| formula | space group | case | functional | remark | maximum zone-center phonon frequency (no LO-TO splitting) [cm-1] | expt. |
|---|---|---|---|---|---|---|
| BiSbSeTe2 | P2/m | +1.5% [010] uniaxial strain, lateral dimensions fixed | r2SCAN+D3(BJ) | without LO-TO splitting | 169 | - |
| PtSBr2 | P21/m | +2% biaxial strain in the (100) plane | LDA | without LO-TO splitting | 377 | - |
| Cu7Ge | Fm-3m | - | GFN1-xTB (tight binding) | without LO-TO splitting | 147 | - |
| ZrWGeSi3 | P4mm | - | GGA-PBEsol | without LO-TO splitting | 353 | - |
| HgZn3S2Se2 | P3m1 | - | r²SCAN | without LO-TO splitting | 331 | - |
| SrRu2O6 | P-31m | -3% biaxial strain in the (0001) plane | GGA-PBEsol | without LO-TO splitting | 638 | unstrained SrRu2O6 (layered hexagonal, Ru honeycomb, P-31m): highest zone-centre phonon = 632.5 cm⁻¹ (powder, 300 K, polarized Raman) |
| MgGa2Se2Te2 | C2 | (100) biaxial strain, ε_∥ = +2%, ε_⊥ = 0 | GGA-PBEsol | without LO-TO splitting | 251 | - |
| Al4P2AsSb | I-42m | - | r²SCAN | without LO-TO splitting | 400 | - |
| Pd2Al | Cmc2_1 | at the lattice parameters of Au2Al | HSE | doubtful: it relaxed to a cell whose proportions differ from the given one's by over 8%; without LO-TO splitting | 267 | - |
| LuHBrI | P63mc | - | r2SCAN+D3(BJ) | without LO-TO splitting | 1037 | - |
| BeAgVO4 | I-4 | - | r²SCAN | without LO-TO splitting | 903 | - |
| stannite Cu2HgGeS4 | I-42m | +2.25% shear strain between [001] and [110] | MACE-MPA-0+D3(BJ) (machine-learned potential) | without LO-TO splitting | 352 | - |